Sr₂HfPbO₆ (Fm3̄m, #225) was studied in GGA-PBEsol, where its energy of formation equals -2.60 eV per atom. NaMgBO₃ (C2/c, #15) (uniaxial [100] strain of -1%) was studied in GGA-PBE, where its volume equals 10.2 Å³ per atom. When unstrained NaMgBO3 (C2/c) is measured, the volume is 10.02 Å³/atom (295 K, diffraction). Nb₃AsP₂ (Imm2, #44) (uniaxial [100] strain of +1%) was studied in GGA-PBE, where its volume equals 16.6 Å³ per atom. AuIn5S8 (F-43m) (on the lattice of AgIn5S8) was studied in GGA-PBEsol, where its mean distance to the nearest neighbour equals 2.510 Å and its mean distance from the Au site to its 4 nearest neighbours equals 2.449 Å. Within GGA-PBEsol, a sheet of VReS4 is found to have an electron affinity of 4.40 eV. Within LDA, an isolated sheet of Nb₃Cl₈ (lattice fixed to that of Nb₃Br₈) (remark: doubtful: the average over energy may be far from the value at the Fermi level itself, and can even change the other way) is found to have a density of states within about 0.2 eV of the Fermi level of 0.462 states/eV per atom. Within rigid-ion Morse (force field), ordered Ba₀.₅Sr₀.₅TiO₃ (Fm3̄m, #225) ((111) in-plane biaxial strain of +0.75%) is found to have an energy relative to the unstrained cell of 1.621 meV/atom and a mean in-plane stress, positive in tension of 2.743 GPa. Within PET-OMAD-S (machine-learned potential), CdZn4S4Te (R3m) (-2% biaxial strain in the (0001) plane) is found to have an energy relative to the unstrained cell of 6.616 meV/atom and a mean in-plane stress, positive in tension of -2.505 GPa. TaNb₂N₃ (P6̄m2, #187) (uniaxial [112̄0] strain of +2%) was studied in GGA-PBEsol, where its volume equals 10.8 Å³ per atom. Within r²SCAN, ScInSn (F4̄3m, #216) (remark: without LO-TO splitting) is found to have a top optical phonon of 160 cm⁻¹. TiWAl₄ (Amm2, #38) (uniaxial [001] strain of -1%) was studied in GGA-PBEsol, where its density of states within about 0.2 eV of the Fermi level equals 0.590 states/eV per atom, its energy relative to the unstrained cell equals 0.603 meV/atom and its uniaxial stress, positive in tension equals -1.382 GPa. Within PET-MAD-S 1.6+D3(BJ) (machine-learned potential), ordered W₀.₇₅Mo₀.₂₅Se₂ (Imm2, #44) ((010) in-plane biaxial strain of +1%) is found to have a volume of 21.2 Å³ per atom.